{"formula": "NaCl-type lutetium monoselenide", "xc": "r²SCAN+rVV10", "formation energy [eV/atom]": -1.80}
{"formula": "monoclinic Mg₃InSb₃", "sg": "P2/m", "xc": "r2SCAN", "formation energy [eV/atom]": -0.38}
{"formula": "trigonal NaZr₂CO₂", "sg": "P3̄m1", "xc": "r2SCAN", "formation energy [eV/atom]": -2.25}
{"formula": "tetragonal K₂BeSiSe₄", "sg": "I4̄2m", "xc": "r2SCAN", "density [g/cm³]": 3.64, "energy above competing phases [meV/atom]": 46, "cohesive energy [eV/atom]": 3.58}
{"formula": "hexagonal NaBeSb", "sg": "P6₃/mmc", "xc": "HSE06", "volume [Å³/atom]": 23.1, "experiment": "volume = 23.10 Å³/atom (diffraction)"}
{"formula": "ZrCl3", "sg": "P63/mcm", "xc": "r²SCAN+rVV10", "volume [Å³/atom]": 26.2, "experiment": "ZrCl3 (C2/m): volume = 40.84 Å³/atom (diffraction)"}
{"formula": "orthorhombic KTaB₂O₆", "sg": "Pmn2₁", "xc": "r²SCAN+rVV10", "magnetic moment [μB/atom]": 0.00}
{"formula": "TiNbSbO6", "sg": "P-1", "xc": "HSE06", "computed band gap [eV]": 3.44}
{"formula": "rhombohedral KY(CO₃)F₂", "sg": "R3m", "case": "start: r²SCAN", "xc": "GW (G0W0@r²SCAN)", "computed band gap [eV]": 9.28}
{"formula": "orthorhombic Li₄MgWN₄", "sg": "Pmmn", "case": "temperature: 300", "xc": "r2SCAN", "lattice thermal conductivity in its best direction at 300 K by the Boltzmann equation in r2SCAN [W/(m K)]": 12.21, "mean lattice thermal conductivity with one isotope of each element at 300 K by the Boltzmann equation in r2SCAN [W/(m K)]": 10.67, "share of the heat-carrying phonons' scattering that is by four-phonon collisions at 300 K by the Boltzmann equation in r2SCAN [%]": 3, "free path beyond which half of the heat is carried at 300 K by the Boltzmann equation in r2SCAN [nm]": 66.8, "lattice thermal conductivity along a at 300 K by the Boltzmann equation in r2SCAN [W/(m K)]": 11.29, "lattice thermal conductivity along b at 300 K by the Boltzmann equation in r2SCAN [W/(m K)]": 12.21}
{"formula": "tetragonal Li₂MgGeS₄", "sg": "I4̄", "xc": "r2SCAN", "highest vibration at Γ, without the longitudinal shift [cm⁻¹]": 385, "strongest Raman line between 120 and 400 cm⁻¹ [cm⁻¹]": 364, "scattering efficiency of the strongest Raman line between 120 and 400 cm⁻¹ [10⁻⁹ per cm and steradian]": 489.7, "scattering efficiency of all the Raman lines between 120 and 400 cm⁻¹, longitudinal ones aside [10⁻⁹ per cm and steradian]": 1039.9, "share of the strongest Raman line between 120 and 400 cm⁻¹ in the spectrum's area [%]": 46}
{"formula": "tetragonal SrRhGeH", "sg": "P4/nmm", "xc": "r2SCAN", "formation energy [eV/atom]": -0.78}